Calculated properties

Crystal; Space group; System; measured; Theory; Remark; Highest zone-center phonon [cm⁻¹]
rhombohedral indium lead telluride InPbTe; R-3m; constrained to the InGeTe lattice; -; r²SCAN+rVV10; without LO-TO splitting; 210
Mg8SeSTe6; Pm; +1% uniaxial strain along [010]; -; PBEsol; without LO-TO splitting; 314
orthorhombic AgLi4NI2; Immm; -; -; HSE06; without LO-TO splitting; 603
tetragonal intermetallic MgNbPt2; P4/mmm; -; -; PET-OMat-S (machine-learned potential); without LO-TO splitting; 298
rhombohedral magnesium indium tin oxide MgIn2SnO6; R3; -; -; r2SCAN; without LO-TO splitting; 636
trigonal GaIn2P2Sb; P3m1; -; -; r2SCAN; without LO-TO splitting; 322
rhombohedral ordered PbGeS1.5Se0.5; R-3m; -; -; PBEsol; without LO-TO splitting; 240
monoclinic TiRb2Cl2I4; C2/m; -; -; HSE06; without LO-TO splitting; 367
rhombohedral YLiOSe; R3m; -; -; LDA; without LO-TO splitting; 385
trigonal PtNb2S4Se2; P3m1; -; -; GFN1-xTB (tight binding); without LO-TO splitting; 311
rhombohedral lithium sodium indium chloride Li2NaInCl6; R3; -1.6% biaxial strain parallel to (10-10); -; r2SCAN; without LO-TO splitting; 291
Ge2Si3; R3m; -; -; r2SCAN; without LO-TO splitting; 492
SnCl3; R-3; -; -; r²SCAN+D3(BJ); without LO-TO splitting; 376
cubic intermetallic InCuSn; F-43m; -; -; HSEsol; without LO-TO splitting; 150
trigonal Ti3S2Se4; P3m1; -0.5% biaxial strain parallel to (0001); -; rVV10; without LO-TO splitting; 344
Ga2SeS; P3m1; -; GaSe0.5S0.5 (alloy, layered hexagonal, P63/mmc): highest zone-centre phonon 340 cm⁻¹ (Raman spectroscopy); vdW-DF2; without LO-TO splitting; 300
cubic HgTe; F-43m; at 2 GPa; HgTe (zinc blende, F-43m): highest zone-centre phonon 116 cm⁻¹ (film, 1.5 K, resonant Raman scattering); r2SCAN; without LO-TO splitting; 112
tetragonal intermetallic FePt2Hg; P4/mmm; -; -; HSE06; without LO-TO splitting; 242
MnCoNiMg; F-43m; -; -; PET-OMat-S (machine-learned potential); without LO-TO splitting; 342
tetragonal ScSbSe; P4/nmm; +3% uniaxial strain parallel to [001]; -; HSE06; without LO-TO splitting; 256
trigonal PtSn3S6Se2; P3m1; +2.4% strain along the [11-20] axis, no transverse cell relaxation; -; PET-OMat-S+D3(BJ) (machine-learned potential); without LO-TO splitting; 338
cubic ordered SrS0.75Se0.25; Pm-3m; -; -; r2SCAN; without LO-TO splitting; 204
In2CuGa3O6; C2/m; -; -; MACE-MPA-0 (machine-learned potential); without LO-TO splitting; 592
cubic intermetallic RhIr7; Fm-3m; -; -; HSE06; without LO-TO splitting; 223
monoclinic HgCu2GeTe2SSe; Cm; -2.4% uniaxial strain parallel to [001]; -; PET-MAD-S 1.6 (machine-learned potential); without LO-TO splitting; 310
ZrSn3O8; Pmmm; -; -; r2SCAN; without LO-TO splitting; 777
wurtzite CdSe; -; -1% biaxial strain parallel to (10-10); -; Stillinger-Weber (force field); without LO-TO splitting; 263
orthorhombic B2NP; Pmc21; +2.4% biaxial strain parallel to (001); -; r2SCAN; without LO-TO splitting; 913
rhombohedral potassium lithium bismuth oxide KLi6BiO6; R-3m; -; -; PBEsol; without LO-TO splitting; 577
tetragonal calcium tungsten selenide CaWSe4; I41/a; -; -; r2SCAN; without LO-TO splitting; 314
rhombohedral lutetium cobalt hydride LuCoH6; R-3m; constrained to the LaCoH6 lattice; -; r2SCAN; without LO-TO splitting; 1954
trigonal ordered Sc0.5In0.25Al0.25N; P3m1; -; -; SevenNet-l3i5 (machine-learned potential); without LO-TO splitting; 739